DFT results

crystal	symmetry	theory	remark	highest optical phonon frequency at Γ [cm⁻¹]	lab value
Al4HfC4	P-3m1	r2SCAN	without LO-TO splitting	871	-
Cd4TeSe3	R3m	r2SCAN+rVV10	without LO-TO splitting	198	-
Cs2MoCl6	Fm-3m	r2SCAN+U+rVV10	without LO-TO splitting	325	-
SrRhRuO6	P312	PBEsol+U	without LO-TO splitting	636	-
MgZnPtO4	Imma	r2SCAN	without LO-TO splitting	649	-
TiW(PO4)3	R3c	r2SCAN+U	has imaginary modes; without LO-TO splitting	1279	-
CrInMnS4	Imma	r2SCAN	without LO-TO splitting	358	-
Ru2BiLaO7	Imma	r2SCAN	has imaginary modes; without LO-TO splitting	641	-
VNaF4	P21/c	r2SCAN+U	without LO-TO splitting	623	-
SnMgCu2Te4	I-4	r2SCAN+rVV10	without LO-TO splitting	262	-
AgCa4O5	I4/m	r2SCAN	has imaginary modes; without LO-TO splitting	402	-
rock-salt mercury selenide	-	r2SCAN	has imaginary modes; without LO-TO splitting	90	HgSe (F-43m): highest zone-centre phonon = 133 cm⁻¹ (90 K, Raman scattering)